When CuAu-ordered InGaSb2 in P-4m2 (-1.5% biaxial strain in the (110) plane) is calculated with PET-MAD-S 1.6 (machine-learned potential), the strain energy E_s is 3.088 meV per atom and the average in-plane stress (σ_xx + σ_yy)/2 (tensile > 0) is -1.032 GPa.
We ran CHGNet 0.3.0 (machine-learned potential) on ordered In0.5Ga0.25Al0.25As in Pmm2 (+3.6% shear strain between [100] and [001]) and found that its strain energy E_s is 0.801 meV per atom and its τ_shear is 0.314 GPa.
We ran r2SCAN on MnTe in P6_3/mmc (+2.4% biaxial strain in the (0001) plane, other dimensions held) and found that its magnetic moment per atom is 1.76 μ_B/atom.
When GeHfO4 in P-6m2 is calculated with r2SCAN, the a is 5.994 Å, the c lattice constant is 9.701 Å, the volumetric mass density is 3.468 g/cm^3 and the mean nearest-neighbor separation is 1.779 Å.
When a sheet of TaSnSSe3 is calculated with PBE, the mean nearest-neighbor separation is 2.561 Å, the out-of-plane distance between the outermost atoms is 3.183 Å, the a is 3.699 Å, the unit-cell edge length b is 6.743 Å and the ⟨d⟩ from the Ta site to its 6 NNs is 2.598 Å.
When ScBa2Cu3O7 in Pmmm is calculated with MACE-MPA-0 (machine-learned potential), the compression modulus is 81 GPa.
We ran r2SCAN on B2 PtMn in Pm-3m (remark: not the ground state) and found that its elastic stiffness c11 is 79.44 GPa, its elastic stiffness c12 is 229.2 GPa, its elastic stiffness c44 is 103.5 GPa and its largest local spin magnetic moment μ_spin is 4.109 Bohr magnetons. In the lab, PtMn (tetragonal, P4/mmm) shows an ordered moment of 4.3 μB (for Mn, 290 K).
When ordered AlP0.5As0.5 in P3m1 is calculated with r2SCAN, the static dielectric constant ε_0 is 9.9.
When TiMo in Pm-3m is calculated with PBEsol, the mean atomic volume is 15.3 Å3/atom.
When La2Ru6InSi3 in Pmm2 (+3% uniaxial strain along [001]) is calculated with MACE-MPA-0 (machine-learned potential) (remark: doubtful: it relaxed to a cell whose proportions differ from the given one's by over 8%), the mean atomic volume is 18.4 Å3/atom.
When C15b Laves phase MgCu4Sn is calculated with PW91 (remark: doubtful), the D(E) averaged from about 0.2 eV below to about 0.2 eV above E_F is 0.148 states/eV per atom.
When GaBNP in P3m1 (on the lattice of AlBNP) is calculated with LDA, the calculated E_gap is 0.60 eV.
When YGe2NbO8 in I-4 is calculated with PBEsol, the mean atomic volume is 10.5 Å3/atom.
When ordered WSe0.5Te1.5 in P3m1 (at 6 GPa) is calculated with PBE+D3(BJ)-ATM, the calculated lowest direct band-gap energy E_dir is 0.920 eV.
When cubic SrNbO3 is calculated with r2SCAN (remark: doubtful), the D(E) averaged from about 0.2 eV below to about 0.2 eV above E_F is 0.243 states/eV per atom.
We ran PBE on ordered Sc0.6In0.2Al0.2N in C2/c (remark: doubtful) and found that its orientationally averaged effective hole mass (harmonic average) is 0.481 m₀.
We ran SevenNet-l3i5 (machine-learned potential) on Ta2Zr3C5 in P-6m2 and found that its elastic stiffness c44 is 5.99 GPa.
When WTiO4 in Cmmm (+1% uniaxial strain along [010]) is calculated with PBE+rVV10L, the D(E) averaged from about 0.2 eV below to about 0.2 eV above E_F is 0.586 states/eV per atom.
We ran PBE on a 2D sheet of Sn2PtS4Se2 (-0.8% biaxial strain in its plane) and found that its electron affinity χ is 4.79 eV.
When Co in Fm-3m is calculated with EAM (force field), the G_H is 59.92 GPa, the isotropic Young's modulus in the Voigt–Reuss–Hill (VRH) scheme is 161.4 GPa, the elastic stiffness c11 is 213.5 GPa, the elastic stiffness c12 is 157.4 GPa, the elastic stiffness c44 is 99.08 GPa and the Poisson's ratio (Voigt–Reuss–Hill average) is 0.347. As measured, it has a Young's modulus of 199.7 GPa (β (fcc), 298 K), a C11 of 225 GPa (298 K), a C12 of 160 GPa (298 K), a C44 of 92 GPa (298 K) and a Poisson's ratio of 0.337 (β (fcc), 298 K). As measured, Co (P63/mmc) has a shear modulus of 76.8 GPa (single crystal, Voigt-Reuss average of measured single-crystal constants).
We ran PBEsol on Al in Fm-3m (+2% biaxial strain in the (001) plane, other dimensions held) and found that its mean nearest-neighbor separation is 2.867 Å, its minimum first-shell distance around Al is 2.867 Å and its longest Al bond length in the first coordination shell is 2.896 Å.
We ran LDA on Fe2PCl in P4mm (-1% uniaxial strain along [110]) and found that its D(E) averaged from about 0.2 eV below to about 0.2 eV above E_F is 0.709 states/eV per atom, its ⟨v_F⟩ is 2.349 10⁵ m/s, its spin polarisation of the electronic states near the Fermi level is -27.22 % and its largest local spin magnetic moment μ_spin is 2.009 Bohr magnetons.
We ran WC on SrPbSn2O6 in I-42m and found that its calculated lowest direct band-gap energy E_dir is 1.831 eV.
We ran SevenNet-l3i5 (machine-learned potential) on ordered Zr0.5Ti0.5O2 in P2_1/m (+1.5% biaxial strain in the (100) plane) and found that its strain energy E_s is 4.185 meV per atom and its average in-plane stress (σ_xx + σ_yy)/2 (tensile > 0) is 3.818 GPa.